Computed values

Q: What does r2SCAN+U give for MnCO3 (manganese(II) carbonate) [P2/c]?
A: The V/N is 10.7 Å³/atom.
Experiment gives MnCO3 (R-3c) a volume of 10.28 Å³/atom (diffraction).

Q: What does r²SCAN give for Fe4Pt [R-3m]?
A: The V/N is 12.7 Å³/atom.

Task: estimate the r2SCAN+rVV10 result for chalcopyrite zinc silicon arsenide.
Answer: V/N 21.2 Å³/atom

Q: What does r2SCAN+U give for NiAsO3 [P1]?
A: The V/N is 10.5 Å³/atom.

Task: estimate the r2SCAN+rVV10 result for SrYSi4N7 [P63mc].
Answer: V/N 11.8 Å³/atom
In the lab, it shows a volume of 11.57 Å³/atom (diffraction).

Q: What does r2SCAN+rVV10 give for SbPS4 [P-1]?
A: The V/N is 25.6 Å³/atom.
In the lab, it shows a volume of 25.58 Å³/atom (293 K, diffraction).

Task: estimate the r²SCAN result for Eu2IrGa3 [P63/mmc].
Answer: V/N 19.8 Å³/atom
In experiments on it, the volume is 20.23 Å³/atom (293 K, diffraction).

Q: What does r²SCAN give for Sc4FeAl3 [P4/mmm]?
A: The V/N is 18.6 Å³/atom.

Q: What does HSE give for V6O13 (hexavanadium tridecaoxide) [C2]?
A: The V/N is 11.4 Å³/atom.
When V6O13 (Pc) is measured, the volume is 11.54 Å³/atom (95 K, diffraction).

Task: estimate the r²SCAN result for Ti3WC4 [R-3m].
Answer: V/N 10.2 Å³/atom

Q: What does r²SCAN give for Ta2Cr3B4 [P21/c]?
A: The V/N is 9.9 Å³/atom.

Task: estimate the r²SCAN result for NiAs-type scandium monotelluride.
Answer: V/N 25.7 Å³/atom

Q: What does r²SCAN give for Fe3Co4Si [I4/mmm]?
A: The V/N is 11.2 Å³/atom.

Task: estimate the r²SCAN result for Cu2SnSeS2 [Cmc21].
Answer: V/N 21.0 Å³/atom

Task: estimate the r²SCAN result for Ti6Ga2C [Fm-3m] (no spin).
Answer: V/N 15.1 Å³/atom

Q: What does r²SCAN give for As2S5 (arsenic(V) sulfide) [Fdd2]?
A: The V/N is 30.3 Å³/atom.